Computed values

orthorhombic TaTi2Al6 (space group C222), under an applied pressure of 5 GPa by PET-MAD-S 1.6 (machine-learned potential) => volume 15.7 Å³/atom
L12 Fe3Ga (space group Pm-3m), under uniaxial strain of -2.4% in the [001] direction by DFT-LDA => density of states within about 0.2 eV of the Fermi level 0.768 states/eV per atom, spin polarisation near the Fermi level 3.50 %, largest spin moment on one atom 2.158 μB, energy relative to the unstrained cell 1.329 meV/atom, uniaxial stress, positive in tension -1.286 GPa; vs experimental value: unstrained Fe3Ga (Fm-3m): ordered moment = 2.5 μB (for Fe)
rhombohedral ordered Sn0.5Ge0.125Si0.375 (space group R3m), +0.5% (0001) biaxial strain by GGA-PBE => computed band gap 0.00 eV
orthorhombic SbVCl4I4 (space group Pmmm) by PBE+D3(BJ) => formation energy -0.79 eV/atom
PbCaHf2O6 (space group P4/mmm) by r2SCAN+rVV10 => volume 13.7 Å³/atom
MgCd2Zn3O6 (space group P3m1), -1% biaxial strain in the (0001) plane by MACE-MPA-0 (machine-learned potential) => energy relative to the unstrained cell 1.326 meV/atom, mean in-plane stress, positive in tension -1.557 GPa
rock-salt YAs (space group Fm-3m), -2.25% uniaxial strain along [001] by CHGNet 0.3.0 (machine-learned potential) => energy relative to the unstrained cell 3.754 meV/atom, uniaxial stress, positive in tension -2.399 GPa
scrutinyite (lead(IV) oxide), -1% (100) biaxial strain by GGA-PBEsol (remark: without LO-TO splitting) => highest zone-center phonon frequency 601 cm-1; vs experimental value: unstrained PbO2 (P42/mnm): highest zone-centre phonon = 653 cm⁻¹ (Raman)
zinc-blende silver(I) iodide, initialized in the I-4m2 phase by GGA-PBEsol (remark: without LO-TO splitting) => highest zone-center phonon frequency 107 cm-1; vs experimental value: AgI (P63mc): highest zone-centre phonon = 112 cm⁻¹ (nanostructure, Raman scattering)
monoclinic HfMoWTiO8 (space group Pm) by AM05 => formation energy -2.50 eV/atom
cubic CaZrPt4 (space group F-43m) by PET-OMat-S (machine-learned potential) => shear modulus (Hill average) 69.04 GPa, Young's modulus (Hill average) 182.0 GPa, elastic constant C11 242.8 GPa, elastic constant C12 128.9 GPa, elastic constant C44 78.52 GPa
rhombohedral CaPbF4 (space group R-3m) by SevenNet-l3i5 (machine-learned potential) => bulk modulus 69 GPa
monoclinic ordered HgS0.5Se0.5 (space group Cm), +2.4% (010) biaxial strain by Stillinger-Weber (force field) => energy relative to the unstrained cell 8.423 meV/atom, mean in-plane stress, positive in tension 2.094 GPa
Pb3ZrPtS7 (space group I4mm) by GGA-PBEsol => formation energy -0.53 eV/atom
ZrNF (space group F-43m) by GGA-PBEsol => volume 11.3 Å³/atom
hexagonal ordered ZnSe0.5S0.5 (space group P6_3mc) by GGA-PBEsol => volume 20.8 Å³/atom